DFT results

| Crystal | Symmetry | Case | experiment | Method | Remark | Result |
|---|---|---|---|---|---|---|
| rhombohedral Cd3Hg2S4Se | No. 160 | +3% biaxial strain in the (0001) plane, other dimensions held | - | r2SCAN | - | mean distance to the nearest neighbour 2.610 Å; shortest distance from Hg to its first shell of neighbours 2.604 Å; longest distance from Hg to its first shell of neighbours 2.683 Å |
| MgScPtZn | F-43m | - | - | PBEsol | - | phonon-limited resistivity at 300 K 15.6 μΩ cm |
| Co3Ag2Ni | C2/m | - | - | rev-vdW-DF2 | - | net magnetic moment 0.87 μB/atom |
| rhombohedral beryllium sulfide (BeS) | No. 166 | - | - | r²SCAN+D3(BJ) | - | volume 15.5 Å³/atom |
| HfTa2Mo3C6 | P4/mmm | - | - | PET-MAD-S 1.6 (machine-learned potential) | - | formation energy -0.38 eV/atom |
| cubic ordered Ga0.75Al0.25N | No. 215 | +0.8% uniaxial strain along [001] | Ga0.75Al0.25N (alloy, P63mc): band gap = 3.95 eV (film, 106 nm, 300 K, spectroscopic ellipsometry) | MN15-L | - | theoretical band gap 2.86 eV |
| rhombohedral Sn2Pb3S2Se3 | No. 160 | - | - | rMS-RPBEl | doubtful: the gap is so narrow that the bands may be crossed or inverted | theoretical band gap 0.14 eV |
| rhombohedral Zn3CdSe2Te2 | No. 160 | +1.5% uniaxial strain along [11-20] | - | HSE06 | - | mean transverse strain -0.431 % |
| tetragonal CdZnMg2S4 | No. 82 | - | - | r2SCAN | without LO-TO splitting | highest zone-center phonon frequency 360 cm-1 |
| rhombohedral Sn4SSeTe2 | No. 166 | at 1.5 GPa | - | HSE06 | - | theoretical band gap 0.00 eV |
| TlInTeS4 | I-4 | - | - | PET-OMAD-S (machine-learned potential) | - | formation energy -0.22 eV/atom |
| AgGaSeTe | Cc | - | - | r2SCAN | - | hole mass (harmonic mean over directions) 0.195 m_e |